Computed values

compound & symmetry & system & method & result & observed \\
\hline
Rb2TcBr6 & Fm-3m & - & r2SCAN+rVV10 & shear modulus μ 10 GPa; Young's modulus (Y) 24 GPa & - \\
calcium vanadium oxide (CaVO3) & P4mm, tetragonal & - & r2SCAN+U & largest local moment 0.70 μB; net magnetization 0.00 T; ferromagnetic stabilization energy relative to the lowest competing magnetic order -54 meV per magnetic atom & - \\
neodymium iron nickel boride (NdFeNi3B) & P6/mmm, hexagonal & - & DFT-r2SCAN & density 8.24 g/cm³; decomposition energy ΔEd (compound minus competing phases) 63 meV/atom; total density of states (TDOS) at EF 0.56 per eV per atom & - \\
cesium manganese fluoride (Cs2MnF6) & Fm-3m, cubic & - & DFT-r2SCAN & formation enthalpy -3.02 eV per atom & - \\
paraelectric SbSI & - & - & optB86b-vdW & formation enthalpy -0.36 eV per atom & SbSI (phase not stated): formation enthalpy -25.4 kcal/mol (vapour pressure measurement) \\
Sr4Hf3O10 & I4/mmm & - & DFT-r2SCAN & r2SCAN high-frequency relative permittivity 3.94 & - \\
NaCuSnSe2 & P4/nmm & - & DFT-HSE06 & net magnetic moment μ 0.00 μB/atom & - \\
NaFeTe2O6 & P21/c, monoclinic & element: Fe & PBEsol+U+V (U and V by linear response) & highest PBEsol+U+V on-site magnetic moment 3.97 μB & - \\
As8S9Cl2 & P1, triclinic & - & r2SCAN+rVV10 & net magnetic moment μ 0.00 μB/atom & - \\
KNaMgTe2 & Ima2 & - & DFT-PBE & volume 35.5 Å^3/atom & - \\
FeSbO4 & P2/c, monoclinic & - & r2SCAN+U & compression modulus 199 GPa & - \\
NaAs & P212121 & - & DFT-r2SCAN & formation enthalpy -0.51 eV per atom & formation enthalpy -96.2 kJ/mol (single crystal, 298.15 K) \\
Gd2O2Se & P-3m1 & - & DFT-HSE06 & calculated smallest direct gap 3.33 eV; density 7.83 g/cm³ & optical gap 3.6 eV (roughly, at an unstated temperature, on a powder) \\
BiPbO2F & Pmn21, orthorhombic & - & DFT-r2SCAN & density 8.83 g/cm³; decomposition energy ΔEd (compound minus competing phases) 10 meV/atom; energy of cohesion 3.99 eV per atom & - \\
rubidium niobium chloride (Rb2NbCl6) & I4/mmm, tetragonal & - & r2SCAN+rVV10 & density 3.21 g/cm³; decomposition energy ΔEd (compound minus competing phases) -52 meV/atom; energy of cohesion 3.82 eV per atom & - \\
gadolinium osmium germanide (Gd2OsGe) & Amm2, orthorhombic & - & DFT-r2SCAN & largest local moment 7.12 μB; net magnetization 0.02 T; modulus of the electron spin polarization P(EF) 4 %; ferromagnetic stabilization energy relative to the lowest competing magnetic order -6 meV per magnetic atom & - \\